First-principles data

CaEuPdPtGe6 (Amm2, no. 38) / GGA-PBEsol / theoretical E_g 0.0 eV
RbMgAuTe2 (Cmme) / HISS+SOC / theoretical E_g 2.8 eV
ordered Mg0.75Zn0.25S (Cmmm, no. 65) / HSEsol / theoretical E_g 2.2 eV
SrHfO3 (strontium hafnate) (R-3, no. 148), ε_biax = +1% in the (0001) plane / TPSSh / theoretical E_g 5.6 eV; vs experimental value: unstrained SrHfO3 (cubic perovskite, Pm-3m): band gap 6.1 eV
Ni5Au (P4/mmm, no. 123) / r²SCAN+SOC / theoretical E_g 0.0 eV
Lu2C3N6 (R-3c, no. 167), ε = +1.6% along [1-100], all other strain components zero / RS-DDH / theoretical E_g 6.3 eV
BaAuIn (P-6m2), on the lattice of BaPdIn / GGA-PBEsol / theoretical E_g 0.0 eV
InGa5P6 (Pmm2, no. 25) / DFT-LDA / theoretical E_g 1.3 eV
HfCuAl (Immm, no. 71) / r²SCAN+SOC / theoretical E_g 0.0 eV
RbFeSe2 (C2/c, no. 15), ε_biax = +1.6% in the (010) plane / PBEsol+SOC / theoretical E_g 0.4 eV
InAl2GaP2Bi2 (Amm2, no. 38) / GGA-PBEsol / theoretical E_g 0.0 eV
ordered Cd0.25Mg0.75S (Pmm2, no. 25) / HSE / theoretical E_g 3.6 eV
BeZn3Te4 (P-43m) / CAM-B3LYP / theoretical E_g 5.1 eV
MgCd2SSe2 (P3m1, no. 156) / LAK / theoretical E_g 1.0 eV
La2AlPtGe2 (Pc) / GGA-PBEsol / theoretical E_g 0.0 eV
PtZnF4 (I-4) / HSE / theoretical E_g 2.3 eV
GdY3O4F4 (Cm, no. 8) / HSE / theoretical E_g 6.5 eV
Ni3In (P63/mmc, no. 194), ε = -2.4% along [1-100], all other strain components zero / rev-vdW-DF2 / theoretical E_g 0.0 eV; vs experimental value: unstrained Ni3In (P63/mmc): band gap 0 eV (a metal, no gap)
GaAl3P3Sb (Cm, no. 8), [010] axis strained uniaxially by -3% / r²SCAN / theoretical E_g 0.4 eV
tetradymite Te2Bi2S / vdW-DF3-opt2 / theoretical E_g 0.3 eV; vs experimental value: band gap 0.22 eV (polycrystal, from the Seebeck coefficient against temperature)
KCoO2 (P4/nmm, no. 129) / DFT-LDA (remark: not the ground state; doubtful: the gap is so narrow that the bands may be crossed or inverted) / theoretical E_g 0.1 eV
In3Al2As4Sb (Imm2, no. 44) / HISS+SOC / theoretical E_g 1.2 eV
Ta2Pd (P4/nmm, no. 129), at p = 2 GPa / HSE12s / theoretical E_g 0.0 eV
Mg2Hg4Se5S (Cm, no. 8) / GW (G₀W₀@r²SCAN) / theoretical E_g 1.1 eV
NaAlSe2 (C2), -2.4% uniaxial strain along [010] / RS-DDH / theoretical E_g 4.9 eV
CuCNTe (R3m) / DD-r²SCANH / theoretical E_g 2.8 eV
BiCuO4 (Cmmm, no. 65), ε_biax = +0.5% in the (001) plane / GGA-PBEsol / theoretical E_g 0.0 eV
Mg3Y6AlIn2 (Immm) / AM05 / theoretical E_g 0.0 eV
ordered Sn0.75Si0.25O2 (C2, no. 5) / HSE / theoretical E_g 4.3 eV
AlB7P8 (P3m1) / HSE / theoretical E_g 1.4 eV
Rh3NiGa2 (P-3m1, no. 164), +2.25% shear deformation between [0001] and [11-20] / HISS / theoretical E_g 0.0 eV
Ga2AlBAs4 (I-42m, no. 121) / r²SCAN / theoretical E_g 1.4 eV